[DD-r2SCANH with spin-orbit coupling] Cs2Te (Fm-3m): DD-r2SCANH minimum direct gap minus fundamental gap = 0.41 eV
[DFT-r2SCAN] Cd2CrOsO6 (R3): ρ = 7.77 g cm⁻³, E_compound − E_competing phases = 45 meV atom⁻¹, E_coh per atom = 4.59 eV/atom
[DFT-r2SCAN] CuK5Sb2 (R-3m): average volume per atom = 35.8 Å^3/atom
[a learned potential (on structures that it relaxed and DFT didn't)] ZnVF4 (Cmmm), ion: F, by: vacancy, directions: 1: E_m for F vacancy migration (ML potential) = 0.57 eV
[DFT-r2SCAN] BiReO7Te (Pmn21): E_form = -1.44 eV/atom
[DFT-r2SCAN] Rh6Ti2B (P4/mmm): average volume per atom = 13.5 Å^3/atom
[DFT-r2SCAN] ZnLiCsSe2 (I-4m2): E_form = -1.28 eV/atom
[r2SCAN+U] RbAuMo2F6 (Fm-3m): E_form = -2.06 eV/atom
[DFT-r2SCAN] CaCo2Ga3 (Cmcm): E_form = -0.34 eV/atom
[r2SCAN+rVV10] OsK2COBr5 (Pnma): average volume per atom = 26.8 Å^3/atom [measured: OsK2COBr5 (Pna21): volume 27.87 Å³/atom (diffraction)]
[DFT-r2SCAN] Fe2KRbS4 (P-4m2): maximum local moment m_max = 3.43 μB, saturation magnetization = 0.00 T, magnetic energy difference ΔE = E_other − E_FM (lowest-energy other order) = -452 meV per magnetic atom
[r2SCAN+U] EuCa2SbN (P4/mmm): energy of the trivalent state relative to the divalent state = 1.09 eV per ion, volume contraction on going from the divalent to the trivalent state = 5.2 %
[r2SCANh] BaLi2S2 (I4/mmm): average volume per atom = 20.3 Å^3/atom
[r2SCAN+rVV10] PdPbO2 (Imma): E_form = -0.97 eV/atom
[PBE0] ZrRb2F6 (I4/m): E_form = -3.54 eV/atom
[r2SCAN+rVV10] ReTaO6 (C2/m): E_form = -2.23 eV/atom